First-principles data

RbCuTe₃ [#15]
functional: HSE06
volume per atom: 35.3 A^3/atom

Cr3B4 [Immm]
functional: r2SCAN
volume per atom: 8.2 A^3/atom
lab value: volume 8.20 Å³/atom (diffraction)

La3Cu2 [C2/m]
functional: r2SCAN
volume per atom: 27.7 A^3/atom

orthorhombic calcium hafnate
functional: r2SCAN
volume per atom: 12.7 A^3/atom

La2Sn5 [Cmmm]
functional: r2SCAN+rVV10
volume per atom: 28.0 A^3/atom
lab value: volume 27.70 Å³/atom (293 K, diffraction)

InZr₄S₈ [#166]
functional: r2SCAN
volume per atom: 26.7 A^3/atom

Fe₂Co₅ [#12]
functional: r2SCAN
volume per atom: 11.2 A^3/atom

CaLaFeMoO₆ [#4]
functional: r2SCAN+U
volume per atom: 12.2 A^3/atom